Simulation summary

As measured, unstrained Li3PO4 (Pmn21) has a highest zone-centre phonon of 1093 cm⁻¹ (powder, infrared absorption). beta-lithium orthophosphate (under biaxial strain of +1.5% in the (100) plane, other dimensions fixed) was studied in GGA-PBE (remark: without LO-TO splitting), where its top zone-centre optical mode equals 994 cm^-1.
AlMn2Nb (space group Fm-3m) (in the VMn2Al lattice) was studied in GGA-PBEsol (remark: without LO-TO splitting), where its top zone-centre optical mode equals 403 cm^-1.